Within GW (G0W0 from r2SCAN), Cd3BeS4 (I-42m) (start: r²SCAN) is found to have a calculated band gap of 3.0 eV. Within DFT-r2SCAN, Pd5P (C2/m) is found to have a calculated band gap of 0.0 eV. wollastonite (CaSiO3) (P-1) was studied in DFT-HSE06, where its calculated band gap equals 6.7 eV. Cd4BeIn2Te8 (I-4m2) was studied in r2SCAN+rVV10, where its calculated band gap equals 1.1 eV. CdPo (F-43m) was studied in DFT-r2SCAN, where its calculated band gap equals 0.0 eV. Within DFT-r2SCAN, AgBiOSe (P4/nmm) is found to have a calculated band gap of 0.8 eV. In the lab, it shows a band gap of 0.95 eV (powder, diffuse reflectance). Within an optimally tuned hybrid with spin-orbit coupling, CuIn5S8 (F-43m) is found to have a calculated band gap of 1.3 eV. When CuIn5S8 (alloy, Fd-3m) is measured, the band gap is 1.5 eV (optical gap). Within QSGW, InAl2As3 (Cc) is found to have a calculated band gap of 2.5 eV. Ca3In2O6 (Pmc21) was studied in DD-r2SCANH with spin-orbit coupling, where its calculated band gap equals 5.0 eV. Within DFT-HSE06, K2NiP2 (Cmcm) is found to have a calculated band gap of 1.9 eV. Ag2ZnGeSeS3 (Cm) was studied in DFT-HSE06, where its calculated band gap equals 1.4 eV. Within r2SCANh, Ga2Al4O9 (C2/m) is found to have a calculated band gap of 5.4 eV. Gd2SnI2 (P-3m1) was studied in DFT-HSE06, where its calculated band gap equals 0.2 eV. CaZn4Se5 (P3m1) was studied in DFT-HSE06, where its calculated band gap equals 0.7 eV. Within DFT-HSE06, layered hexagonal MgMoN2 is found to have a calculated band gap of 1.2 eV. Within GW (G0W0 from r2SCAN), LaTaON2 (Fmmm) (start: r²SCAN) is found to have a calculated band gap of 1.6 eV. Measurements on LaTaON2 (perovskite) find an optical gap of 2.0 eV (powder, from absorption onset wavelength, diffuse reflectance). Cu4HfTe4 (P-43m) was studied in DD-RSH-CAM with spin-orbit coupling, where its calculated band gap equals 2.2 eV. Within DFT-HSE06, CuMn3Br8 (C2/m) is found to have a calculated band gap of 0.8 eV. LaIn3S6 (P21/m) was studied in DFT-HSE06, where its calculated band gap equals 2.0 eV. Pb3SnTe4 (R3m) was studied in DFT-HSE06 (remark: without spin-orbit coupling), where its calculated band gap equals 0.4 eV. GaSbO4 (P21/c) was studied in DFT-r2SCAN, where its calculated band gap equals 2.0 eV. NaAu3O4 (P21/c) was studied in DFT-r2SCAN, where its calculated band gap equals 0.5 eV. Within DFT-HSE06, Ca2FeSbO6 (P21/m) is found to have a calculated band gap of 3.7 eV. Within DFT-HSE06, PtTeIBr (P21/m) is found to have a calculated band gap of 0.3 eV.